We ran HSEsol on Ti$_{5}$Se$_{4}$ in I4/m and found that its DOS within ~0.4 eV of E$_{F}$ is 0.551 states/eV per atom.
We ran r2SCAN on ordered Mg$_{0.6}$Zn$_{0.4}$ in C2/m and found that its DOS within ~0.4 eV of E$_{F}$ is 0.279 states/eV per atom.
When a neutral C vacancy (V$_{\mathrm{C}}$) in yttrium platinum borocarbide in I4/mmm (30-atom simulation cell) is calculated with r2SCAN, the DOS within ~0.4 eV of E$_{F}$ is 0.304 states/eV per atom.
We ran HSE06 on neutral Ti on the Ta site (Ti$_{\mathrm{Ta}}$) (next to 5 Si, 6 Ta and 4 Ti) in Ti$_{5}$Ta$_{5}$Si$_{6}$ in Amm2 (32-atom simulation cell) and found that its DOS within ~0.4 eV of E$_{F}$ is 0.530 states/eV per atom.
We ran r2SCAN+SOC on Zr$_{3}$NbN$_{4}$ in R-3m and found that its DOS within ~0.4 eV of E$_{F}$ is 0.363 states/eV per atom.
We ran PBEsol on Ni$_{3}$Cu$_{3}$Al$_{2}$ in P3m1 and found that its DOS within ~0.4 eV of E$_{F}$ is 0.796 states/eV per atom, its spin polarisation near the Fermi level is -34.82 % and its maximum atom-resolved spin moment is 0.599 μB.
When Ge$_{5}$Si$_{4}$C in Cm is calculated with r2SCAN+SOC, the DOS within ~0.4 eV of E$_{F}$ is 0.059 states/eV per atom.
When neutral Y on the Sc site (Y$_{\mathrm{Sc}}$) in YScCu in P4/nmm (24-atom simulation cell) is calculated with HSE06, the DOS within ~0.4 eV of E$_{F}$ is 0.867 states/eV per atom.
When a Ga dopant on a Si site (Ga$_{\mathrm{Si}}$) (9-fold site) in pentaniobium trisilicide in Fmmm (1 out of 12) is calculated with r2SCAN, the DOS within ~0.4 eV of E$_{F}$ is 0.363 states/eV per atom.
When chrome carbide in R-3c is calculated with HSE06, the DOS within ~0.4 eV of E$_{F}$ is 0.749 states/eV per atom.
When a neutral O vacancy (Vac$_{\mathrm{O}}$) (next to 1 V) in VRuMo$_{2}$O$_{10}$ in P4 (28-atom simulation cell) is calculated with PBEsol, the DOS within ~0.4 eV of E$_{F}$ is 0.311 states/eV per atom and the maximum atom-resolved spin moment is 1.021 μB.
When F substituting for N (next to 4 Hf and 2 Zr) in HfZr3TiN5 in I4mm (1 in 25) is calculated with HSE06, the DOS within ~0.4 eV of E$_{F}$ is 0.298 states/eV per atom.
We ran HSE06+D3(BJ) on As substituting for Se (site 3 of 4) in TaSe2 in P-6m2 (1 in 24) and found that its DOS within ~0.4 eV of E$_{F}$ is 0.544 states/eV per atom.
We ran r2SCAN on LaScCu4 in Cmmm and found that its DOS within ~0.4 eV of E$_{F}$ is 0.658 states/eV per atom.
We ran vdW-DF-cx on an Ir dopant on a Cr site (Ir$_{\mathrm{Cr}}$) in cubic Laves phase NbCr$_{2}$ (1 out of 16) and found that its DOS within ~0.4 eV of E$_{F}$ is 1.204 states/eV per atom.
We ran HSE12s on the neutral C interstitial (C$_{\mathrm{i}}$) in Ag$_{9}$In$_{2}$Bi in P4/mmm (24-atom simulation cell) and found that its DOS within ~0.4 eV of E$_{F}$ is 0.240 states/eV per atom.
We ran r2SCAN on an In dopant on a Ga site (In$_{\mathrm{Ga}}$) in MAX-phase Ti$_{2}$GaN (1 out of 8) and found that its DOS within ~0.4 eV of E$_{F}$ is 0.426 states/eV per atom.
When a Mn dopant on a Rh site (Mn$_{\mathrm{Rh}}$) in MoIr$_{2}$Rh in Cmcm (1 out of 8) is calculated with vdW-DF-cx, the DOS within ~0.4 eV of E$_{F}$ is 0.665 states/eV per atom.
When PuP (Fm-3m) is measured, the ordered moment is 0.75 μB (for Pu). When rock salt plutonium monophosphide is calculated with HSE12s, the DOS within ~0.4 eV of E$_{F}$ is 1.220 states/eV per atom, the spin polarisation near the Fermi level is 97.04 % and the maximum atom-resolved spin moment is 4.693 μB.
When the neutral C interstitial (C$_{\mathrm{i}}$) in La$_{2}$ZnSi in P2$_{1}$/m (32-atom simulation cell) is calculated with r2SCAN, the DOS within ~0.4 eV of E$_{F}$ is 0.814 states/eV per atom.
We ran LDA (VWN) on Sc$_{3}$PdPt$_{2}$Sn$_{3}$ in P-62m and found that its DOS within ~0.4 eV of E$_{F}$ is 0.400 states/eV per atom.
We ran r2SCAN on SnNi2Se3 in P-3m1 and found that its DOS within ~0.4 eV of E$_{F}$ is 0.530 states/eV per atom.
We ran HSE12 on a Li dopant on a Mg site (Li$_{\mathrm{Mg}}$) in ordered SrMg$_{0.5}$Zn$_{0.5}$ in Fm-3m (1 out of 8) and found that its DOS within ~0.4 eV of E$_{F}$ is 0.660 states/eV per atom.
We ran TM on an In dopant on a Sb site (In$_{\mathrm{Sb}}$) in permingeatite (Cu$_{3}$SbSe$_{4}$) (1 out of 4) and found that its DOS within ~0.4 eV of E$_{F}$ is 0.419 states/eV per atom.